First-principles data

When Ba1 O2 Zn1 (P3121, no. 152) is calculated with a symmetry test for polarity (on r2SCAN+rVV10's structure), the ideal switching field is 0 MV/cm.
When Mg1 O6 Sb2 (P-31m, no. 162) is calculated with HSE, the calculated least direct gap is 4.31 eV. Measurements on Mg1 O6 Sb2 (P42/mnm) find an optical gap of 4.3 eV (powder, optical).
When Zr6Ti12O (R-3m) is calculated with r²SCAN, the density is 5.37 g/cm³, the energy above competing phases is 70 meV/atom, the cohesive energy is 5.16 eV/atom and the states at Fermi level is 0.88 per eV per atom.
When Cd2Zn2Te3S (C2) is calculated with r2SCAN+rVV10, the bulk modulus is 52 GPa.
We ran HSE06+D3 on Ga1 K1 Te2 (I-42d, no. 122) and found that its volume is 33.3 Å³/atom.
When Cu2 Ga2 S3 Te1 (C2, no. 5) is calculated with r²SCAN, the lattice thermal conductivity in its best direction at 300 K by the Boltzmann equation in r2SCAN is 8.62 W/(m K).
We ran r²SCAN on Co4 Ho1 Zr1 (F-43m, no. 216) (remark: 4f moments left out) and found that its net magnetic moment is 0.59 μB/atom.
We ran Boltzmann equation in PET-MAD, on a structure that the potential relaxed and DFT didn't on Cu2 Se4 Si1 Zn1 (I-42m, no. 121) (temperature: 300) and found that its mean lattice thermal conductivity at 300 K by the Boltzmann equation in a learned potential is 4.74 W/(m K), its lattice thermal conductivity in its best direction at 300 K by the Boltzmann equation in a learned potential is 4.76 W/(m K), its lattice thermal conductivity in its worst direction at 300 K by the Boltzmann equation in a learned potential is 4.71 W/(m K), its ratio of the best direction's lattice thermal conductivity to the worst's at 300 K by the Boltzmann equation in a learned potential is 1.01, its mean lattice thermal conductivity with one isotope of each element at 300 K by the Boltzmann equation in a learned potential is 4.80 W/(m K) and its mean width of the phonons, as a share of their frequency, at 300 K by the Boltzmann equation in a learned potential is 2.54 %.
We ran G₀W₀@r2SCAN on Ba3 Bi2 O9 Pb1 (C2/m, no. 12) and found that its narrowing of the bands at the Fermi level by G0W0 from r2SCAN is -11 %, its occupied bandwidth by G0W0 from r2SCAN is 9.11 eV and its quasiparticle weight Z at the Fermi level by G0W0 from r2SCAN is 0.683.
We ran r2SCAN+U on Ni1 O6 Si2 Zn1 (C2/c, no. 15) (remark: without scattering by spins) and found that its lattice thermal conductivity along a at 300 K by the Boltzmann equation in r2SCAN+U is 5.50 W/(m K), its lattice thermal conductivity along b at 300 K by the Boltzmann equation in r2SCAN+U is 5.54 W/(m K), its lattice thermal conductivity along c at 300 K by the Boltzmann equation in r2SCAN+U is 10.03 W/(m K), its lattice thermal conductivity in its best direction at 300 K by the Boltzmann equation in r2SCAN+U is 10.79 W/(m K) and its mean lattice thermal conductivity with one isotope of each element at 300 K by the Boltzmann equation in r2SCAN+U is 7.35 W/(m K).
We ran r²SCAN on Ag1 In1 S4 Zn2 (I-4, no. 82) and found that its density is 4.58 g/cm³, its energy above competing phases is 13 meV/atom and its cohesive energy is 3.26 eV/atom.
We ran r2SCAN+rVV10 on InSn2S4 (Cmmm) and found that its density is 4.79 g/cm³, its energy above competing phases is 56 meV/atom, its cohesive energy is 3.68 eV/atom and its states at Fermi level is 0.26 per eV per atom.
When 2H-MoSe2 is calculated with HSE, the calculated least direct gap is 1.82 eV. In experiments on it, the smallest direct gap is 1.57 eV (300 K, A exciton transition energy, exciton binding not added).
We ran r²SCAN on Hf1 Mo1 Nb2 (Immm, no. 71) and found that its net magnetic moment is 0.00 μB/atom.
We ran full matrix elements in PBEsol, on HSE06's bands on Ca4 O5 Zn1 (I4, no. 79) and found that its electron mobility from full matrix elements is 72 cm²/(V s).
We ran r2SCAN+U on geikielite (MgTiO3) (R-3, no. 148) and found that its bulk modulus is 179 GPa. In experiments on MgTiO3 (R-3), the bulk modulus is 161 GPa (single crystal, high-pressure single-crystal X-ray diffraction).
We ran r2SCAN+rVV10 on Sc2Ni (Fd-3m) and found that its density is 4.54 g/cm³, its energy above competing phases is 12 meV/atom, its cohesive energy is 4.76 eV/atom and its states at Fermi level is 0.83 per eV per atom.
When Er1 N2 Nb1 (P63/mmc, no. 194) is calculated with r2SCAN+rVV10, the volume is 11.8 Å³/atom.
We ran r²SCAN on C1 O5 Ti4 (C2, no. 5) and found that its net magnetic moment is 0.00 μB/atom.
We ran r2SCAN, from the optical spectrum on MnCoGe (Pnma) and found that its plasma energy of the free electrons is 2.93 eV.
We ran r²SCAN on MgMo2O4 (Fd-3m) and found that its formation energy is -2.07 eV/atom.
When the (0001) surface of Al1 Te1 (P63/mmc, no. 194) is calculated with r2SCAN+rVV10, the ionization energy is 5.23 eV.
We ran r2SCAN+rVV10 on Ba1 Sb2 Sn1 (P21/m, no. 11) and found that its formation energy is -0.67 eV/atom.
We ran r2SCAN, with HSE06's ε∞ on Mg3 Mn1 Te4 (I-42m, no. 121) and found that its highest vibration at Γ, with the longitudinal shift is 288 cm⁻¹ and its static birefringence is 0.
We ran HSE on Ba1 Mg2 Sb2 (P-3m1, no. 164) and found that its lattice thermal conductivity along a at 300 K by the Boltzmann equation in HSE06 is 6.27 W/(m K), its lattice thermal conductivity along b at 300 K by the Boltzmann equation in HSE06 is 6.27 W/(m K), its lattice thermal conductivity along c at 300 K by the Boltzmann equation in HSE06 is 5.70 W/(m K), its free path beyond which half of the heat is carried at 300 K by the Boltzmann equation in HSE06 is 40.8 nm, its mean lattice thermal conductivity with one isotope of each element at 300 K by the Boltzmann equation in HSE06 is 6.19 W/(m K) and its share of the heat-carrying phonons' scattering that is by four-phonon collisions at 300 K by the Boltzmann equation in HSE06 is 13.4 %.
We ran r²SCAN on Ca2 Fe2 Ga1 La1 O8 (Pm, no. 6) and found that its shear modulus is 67 GPa and its Young's modulus is 176 GPa.
We ran DD-r2SCANH with spin-orbit coupling on CdZnTe2 (I-42d) and found that its calculated band gap is 1.87 eV.
When Y3GaO6 (Cmc21) is calculated with r²SCAN, the electronic permittivity is 3.84, the lowest optical vibration at Γ is 93 cm⁻¹, the highest vibration at Γ, with the longitudinal shift is 693 cm⁻¹ and the mean frequency of the polar vibrations is 257 cm⁻¹.
We ran r²SCAN on Zr4CuP (P4/mcc) and found that its density is 6.75 g/cm³, its energy above competing phases is 65 meV/atom, its cohesive energy is 5.63 eV/atom and its states at Fermi level is 0.81 per eV per atom.
We ran r²SCAN on Mg1 O9 Zr4 (C2/m, no. 12) and found that its volume is 11.8 Å³/atom.
We ran r2SCAN's bands fitted to HSE06's (with spin-orbit coupling) on Al3 As4 Ga1 (P-43m, no. 215) and found that its band gap of the bands used, in HSE06 with spin-orbit coupling is 1.79 eV.
We ran Meep, on r2SCAN on Ba2 Nb5 O9 (P4/mmm, no. 123) and found that its wire-grid extinction ratio at 365 nm is 12.1 dB and its wire-grid transmittance at 365 nm is 66 %.